Computed values

[DFT-HSE06] orthorhombic InS [Pnnm]: calculated band gap = 1.88 eV; vs expt.: band gap 2.07 eV (β, orthorhombic, indirect)
[DFT-r2SCAN] MgSnAsP [Cc]: bulk modulus B_0 = 58 GPa
[DFT-r2SCAN] Ca5Si2N6 [C2/c, no. 15], (11-1) face: surface formation energy = 1.12 J/m²
[DFT-r2SCAN] Cu13Al3 [Amm2, no. 38], (001) face: surface formation energy = 1.68 J/m²
[DFT-r2SCAN] Lu2CoGa8 [P4/mmm, no. 123]: formation energy per atom = -0.46 eV per atom
[r²SCAN+rVV10] hexagonal Pd2Ge [P-62m]: spectral bandwidth of optical hyperbolicity = 0.00 eV, chroma in the L*a*b* color space = 5, perceptual lightness L* = 80, colour coordinate a* = -5, color coordinate b* = 2, lowest of the three principal plasma energies = 4.54 eV
[r²SCAN+rVV10] Cd2ZnTe3 [Cc]: lattice thermal conductivity κ_a at 300 K from r2SCAN BTE calculations = 4.12 W m⁻¹ K⁻¹, b-axis lattice thermal conductivity at 300 K from the Boltzmann transport equation with r2SCAN = 3.81 W m⁻¹ K⁻¹, c-axis phonon thermal conductivity κ_ph at T = 300 K (Boltzmann transport equation, r²SCAN meta-GGA) = 4.23 W m⁻¹ K⁻¹, phonon mean-free-path at a normalised accumulated thermal conductivity of 0.5 at 300 K (Peierls–Boltzmann equation, r²SCAN) = 150.9 nm, average lattice thermal conductivity κ_L at 300 K without isotope scattering (Boltzmann transport equation, r2SCAN) = 4.08 W m⁻¹ K⁻¹, 4ph scattering rate Γ_4ph normalised by the total rate for heat-carrying modes at 300 K (BTE with r2SCAN force constants) = 22.1 %
[DFT-HSE06] BiHgO3 [R3]: calculated direct gap E_g^dir = 2.08 eV
[DFT-r2SCAN] LuPtP [P-6m2, no. 187]: net magnetization = 0.00 μB per atom
[r²SCAN+rVV10] BaCu2SnS4 [P3121, no. 152]: shear modulus = 28 GPa, Young's modulus of elasticity = 74 GPa
[DFT-r2SCAN] CrNbO4 [C2/m, no. 12] (remark: without scattering by spins): lattice thermal conductivity κ_a at 300 K from r2SCAN BTE calculations = 17.98 W m⁻¹ K⁻¹, b-axis lattice thermal conductivity at 300 K from the Boltzmann transport equation with r2SCAN = 27.55 W m⁻¹ K⁻¹, c-axis phonon thermal conductivity κ_ph at T = 300 K (Boltzmann transport equation, r²SCAN meta-GGA) = 18.06 W m⁻¹ K⁻¹, average lattice thermal conductivity κ_L at 300 K without isotope scattering (Boltzmann transport equation, r2SCAN) = 21.11 W m⁻¹ K⁻¹, largest principal value of the r2SCAN BTE lattice thermal conductivity tensor at 300 K = 27.55 W m⁻¹ K⁻¹
[Boltzmann equation in r²SCAN+U] Ba3V4O13 [C2/c, no. 15]: mean relative phonon linewidth at 300 K (BTE, r2SCAN+U) = 11.73 %
[Boltzmann equation in the hybrid HSE06] CdCoP2O7 [C2, no. 5] (remark: without scattering by spins): lattice thermal conductivity anisotropy ratio κ_max/κ_min at 300 K (BTE, HSE06) = 1.16, phonon thermal conductivity κ_ph in the direction where it is lowest, from the Boltzmann equation with HSE06 at 300 K = 1.67 W m⁻¹ K⁻¹, κ_l,avg (HSE06, T = 300 K) = 1.78 W m⁻¹ K⁻¹
[DFT-r2SCAN] In7GaO12 [C2/c]: ρ = 6.98 g/cc, energy relative to the most stable decomposition products = 19 meV per atom, cohesive energy per atom = 4.55 eV per atom
[DFT-r2SCAN] NaS2 [I-42d, no. 122], (112) face: surface formation energy = 0.28 J/m²
[DFT-r2SCAN] Sr3WN3 [P63/m, no. 176]: ρ = 5.57 g/cc, cohesive energy per atom = 4.93 eV per atom, total DOS at the Fermi energy = 0.12 per eV per atom
[HSE06+D3] Al2HfF6 [P-3m1, no. 164]: calculated band gap = 0.00 eV
[harmonic phonons in HSE06 (as a correction to r²SCAN's)] KBaLaWO6 [F-43m, no. 216]: maximum HSE06 phonon frequency at Γ (no NAC) = 879 cm^-1, largest imaginary phonon frequency (HSE06, given as negative, 0 if none) = -101 cm^-1, lowest zone-center optical phonon frequency (HSE06, imaginary shown as negative) = -101 cm^-1, HSE06-calculated lowest vibrational frequency among modes that double the unit cell (negative for an unstable mode) = -77 cm^-1, highest HSE06 phonon frequency = 879 cm^-1
[DFT-r2SCAN] Cr2TiSe4 [C2/m]: formation energy per atom = -1.01 eV per atom
[r²SCAN, at 300 K with vibrations] BaCu2SnSe4 [Ama2, no. 40]: equilibrium volume at 300 K (r2SCAN + phonons) = 27.10 Å^3/atom; vs expt.: volume 26.37 Å³/atom (298 K, diffraction)
[r²SCAN+U] Ca8Fe5Al3O20 [P1]: ρ = 3.89 g/cc, energy relative to the most stable decomposition products = 13 meV per atom
[DFT-HSE06] Sr2FeAlO6 [P4/mmm, no. 123]: calculated band gap = 0.00 eV
[DFT-r2SCAN] CaCu2O4 [I41/a, no. 88]: ρ = 5.02 g/cc, energy relative to the most stable decomposition products = -76 meV per atom, cohesive energy per atom = 4.54 eV per atom
[r²SCANh] In2Sn3S7 [P21/m, no. 11]: calculated direct gap E_g^dir = 1.14 eV, calculated band gap including spin-orbit coupling = 1.14 eV, ρ = 4.85 g/cc, energy relative to the most stable decomposition products = 47 meV per atom